Calculated properties

r2SCAN predicts that SnNiSc (P6_3mc, No. 186) has a shear modulus G of 45 GPa and a Young's modulus of 118 GPa.
HSE06 gives CaKCsSi4 (P2_1/m, No. 11) a theoretical energy band gap of 2.08 eV.
a learned potential, on a structure that the potential relaxed and DFT didn't predicts that FeAgKPO5 (P2_1, No. 4) has a volume after relaxation with a machine-learning interatomic potential instead of DFT of 15.95 Å^3/atom, a formation energy from a machine-learning potential on its own relaxed structure without DFT relaxation of -1.893 eV per atom and a MLIP energy above competing phases (MLIP-relaxed structure, no DFT relaxation) of 81 meV atom⁻¹.
PBE predicts that TaGaPb2O6 (R3, No. 146) has a volume of 13.0 Å^3/atom.
r²SCAN+rVV10 gives GdLi3F6 (P4/nmm, No. 129) a theoretical density of 4.73 g/cm^3, a decomposition energy ΔEd (compound minus competing phases) of 74 meV atom⁻¹ and an energy of cohesion of 5.08 eV per atom.
r²SCAN+rVV10 predicts that Bi2SnCa3Ba3 (P-62m, No. 189) has a volume of 37.9 Å^3/atom.
PBE gives VLaN3 (Pm-3m, No. 221) a volume of 11.9 Å^3/atom.
PBEsol, Reuss's bound at 300 K predicts that Tl3TaSe4 (I-43m) has a Reuss-averaged bulk modulus at 300 K (PBEsol) of 21.9 GPa.
r2SCAN gives HgNiF6 (R-3) a theoretical minimum direct band gap of 1.85 eV.
r²SCAN+U predicts that CoEu2Si2O7 (P-42_1m, No. 113) has a total magnetic moment per atom of 0.92 μB/atom.
r²SCAN+rVV10 predicts that Rb2FePd2Se4 (Fmmm) has a largest local moment of 2.16 μB, a volume magnetization μ0M of 0.00 T and an energy by which FM order is favored over the best competing order of -22 meV per magnetic atom.
PBE gives BeMo3 (Pm-3n, No. 223) a total magnetic moment per atom of 0.00 μB/atom.
PBEsol predicts that Tl2Ni3S2 (R-3m, No. 166) has a total magnetic moment per atom of 0.00 μB/atom.
r2SCAN predicts that Al11Ni2Ti3 (I4/mmm, No. 139) has a volume of 14.7 Å^3/atom.
r2SCAN predicts that hexagonal Nd2O3 has a volume of 15.5 Å^3/atom. When Nd2O3 (P321) is measured, the volume is 15.35 Å³/atom (diffraction).
r²SCAN+rVV10 predicts that KScS2 (R-3m) has a volume of 22.7 Å^3/atom. In the lab, KScS2 (R-3m) shows a volume of 22.76 Å³/atom (292 K, diffraction).